{"compound": "Rb2Ga2Sb2O7", "space_group": "P-3m1", "method": "DFT-r2SCAN", "calculated density [g/cm^3]": 4.46, "E_hull (compound itself excluded from the hull) [meV atom⁻¹]": -38, "cohesive energy (E_coh) [eV atom⁻¹]": 4.32}
{"compound": "CsGaTe2", "space_group": "I-42d", "method": "r2SCAN+rVV10", "average volume per atom [Å^3/atom]": 38.6, "experimental value": "CsGaTe2 (C2/c): volume = 38.40 Å³/atom (diffraction)"}
{"compound": "As2TeSe2", "space_group": "C2/m", "system": "start: r²SCAN", "method": "GW (G0W0 from r2SCAN)", "calculated band-gap energy [eV]": 1.16, "experimental value": "As2TeSe2 (amorphous): optical gap = 1.0 eV (298 K, photon energy where absorption coefficient is about 8 cm-1, optical transmission)"}
{"compound": "BeGeAsP", "space_group": "I212121", "method": "HSE06 with spin-orbit coupling where it matters, at 300 K", "m*_DOS,h (HSE06) [m_0]": 0.36}